Computed values

compound, symmetry, system, functional, remark, result, observed
intermetallic LaMo₅, P4/mmm, -, GGA-PBEsol, -, lowest ω_opt(Γ) (< 0 if imaginary) 63.82 cm-1, -
BaScSiF, P4/nmm, -, BLYP, doubtful, orientationally averaged effective hole mass (harmonic average) 1.049 mₑ, -
ordered Ga₀.₄Al₀.₆P₀.₆As₀.₄, Imm2, -, GGA-PBEsol, -, ΔEf -0.45 eV/atom, -
strontium hexafluorozirconate, Fm-3m, -, r2SCAN+SOC, doubtful, orientationally averaged effective hole mass (harmonic average) 6.187 mₑ, -
ordered Mg₀.₇₅Cd₀.₂₅O, Pmmm, -, r²SCAN, -, atomic volume 10.4 Å³ per atom, -
intermetallic Nb₃V₂Cr, Cmmm, biaxially strained by +1.2% in the (001) plane, r²SCAN, -, mean density of states in a window of roughly ±0.2 eV centred on EF 1.389 states/eV per atom; E_strain 3.342 meV atom⁻¹; average in-plane stress (σxx + σyy)/2 (tensile > 0) 2.738 GPa, -
intermetallic V₄AuGa, Cmmm, -, LDA, doubtful: it includes the strain energy of another functional's geometry, ΔEf -0.08 eV/atom, -
lanthanum platinum germanide (LaPtGe₃), I4mm, -1.5% [001] uniaxial strain, GGA-PBEsol, -, mean density of states in a window of roughly ±0.2 eV centred on EF 0.284 states/eV per atom; E_strain 1.632 meV atom⁻¹; σ_uniaxial (tensile > 0) -1.789 GPa, -
body-centered tetragonal indium, -, -2% [001] uniaxial strain, BLYP, -, mean density of states in a window of roughly ±0.2 eV centred on EF 0.547 states/eV per atom; mean Fermi velocity ⟨vF⟩ 11.87 10⁵ m/s; unscreened plasma energy averaged over polarisation directions 8.571 eV; ab-plane unscreened plasma frequency 8.512 eV; ωp ∥ c 8.688 eV; ⟨ρλ⟩ (orientational average) 8.751 10⁻¹⁶ Ω m², unstrained In (I4/mmm): plasma energy 10.9 eV (unrestricted Drude plus two-Lorentz fit)
Sn2SiGeSe6, R3, -, GGA-PBEsol, -, ΔEf -0.23 eV/atom, -
NbBS, R-3m, using the NbBSe cell parameters, r2SCAN+D3(BJ), -, nearest-neighbor distance averaged over all atoms 2.262 angstrom; average S-site bond length (3 nearest neighbors) 2.476 angstrom, -
strontium palladium gold nitride (Sr₂PdAuN), P4/mmm, using the Sr₂PdCuN cell parameters, HSE06, -, calculated band-gap energy 0.00 eV, -
ZrVRu2, Fm-3m, -, SCAN, -, mean density of states in a window of roughly ±0.2 eV centred on EF 1.002 states/eV per atom; mean Fermi velocity ⟨vF⟩ 2.608 10⁵ m/s, -
Sc3As2S, P-3m1, +2.4% biaxial strain in the (0001) plane, GGA-PBEsol, -, lowest ω_opt(Γ) (< 0 if imaginary) 118.0 cm-1, -
Bi2SnSe5, P1, -, rVV10, doubtful, orientationally averaged effective hole mass (harmonic average) 0.576 mₑ, -
calcium magnesium oxide (Ca₃MgO₄), Cmmm, "uniaxial strain ∥ [001]: +1.6%, transverse dimensions constant", rigid-ion Morse (force field), -, E_strain 1.969 meV atom⁻¹; σ_uniaxial (tensile > 0) 3.043 GPa, -